DFT results

Bi2ZnO5 in Pbca, no. 61 by r2SCAN -> density 8.39 g/cm³, energy above competing phases 33 meV/atom, cohesive energy 3.73 eV/atom
Sr3VO6 in Cm, no. 8 by HSE06 -> calculated band gap 2.51 eV
KCuSe2 in Pmmm, no. 47 by r2SCAN+rVV10 -> net magnetic moment 0.00 μB per atom
Sr3Fe2O5 in Immm, no. 71, transition: Néel by r2SCAN+U fit to orders, Monte Carlo -> Néel temperature by the fit to orders 200 K
CoTeO4 in P2_1/c, no. 14 by r2SCAN -> density 6.26 g/cm³, energy above competing phases 12 meV/atom, cohesive energy 4.19 eV/atom
Cd4BeTe5 in Imm2, no. 44 by r2SCAN+rVV10 -> bulk modulus 45 GPa
MgHfO3 in R3c, no. 161 by G₀W₀@r2SCAN -> calculated excess of the least direct gap over the band gap by G0W0, before the exciton 0.02 eV
WAl4 (021) surface in Cm, no. 8 by r2SCAN -> surface energy 1.55 J/m²
γ-TeO2 in P212121 by diffusion Monte Carlo on cohesion (with LDA's fixed nodes) -> cohesive energy by diffusion Monte Carlo 3.49 eV per atom [lab value: TeO2 (P41212): cohesive energy = 3.495 eV per atom]
CuCr2O4 in I4_1/amd, no. 141 by r2SCAN+U -> largest atomic moment 2.42 μB, magnetisation 0.82 T, lead of parallel spins over the best other order -90 meV per magnetic atom [lab value: ordered moment = 2.61 μB (for Cr, the total of its ferrimagnetic and antiferromagnetic components, at 2 K, by neutron diffraction, on a powder), saturation moment per atom = 0.071 μB (tetragonal spinel (c/a < 1), approximate)]
Be2Sn2As3P in C2 by r2SCAN -> volume 21.6 Å³ per atom
Y2MgZrO6 in P2_1/c, no. 14 by G₀W₀@r2SCAN, before the exciton -> calculated band gap by G0W0, before the exciton 6.83 eV
Mg4FeO5 in C2/m, no. 12 by r2SCAN+U -> shear modulus 93 GPa, Young's modulus 233 GPa
Zn3MnS4 in P-4m2, no. 115 by r2SCAN -> largest atomic moment 4.12 μB, magnetisation 0.00 T, lead of parallel spins over the best other order -123 meV per magnetic atom
fluorite-type MnF2 by derived from the RPA on the spins' coupling (on r2SCAN+U's orbitals) -> absolute difference in energy between parallel spins and the best other order by the RPA 6.4 meV per magnetic atom
BeIn2S4 in I-42m, no. 121 by AFQMC on cohesion (with the RPA's size correction) -> cohesive energy by AFQMC 3.88 eV per atom, share of the cohesive energy that comes from correlation 36.4 %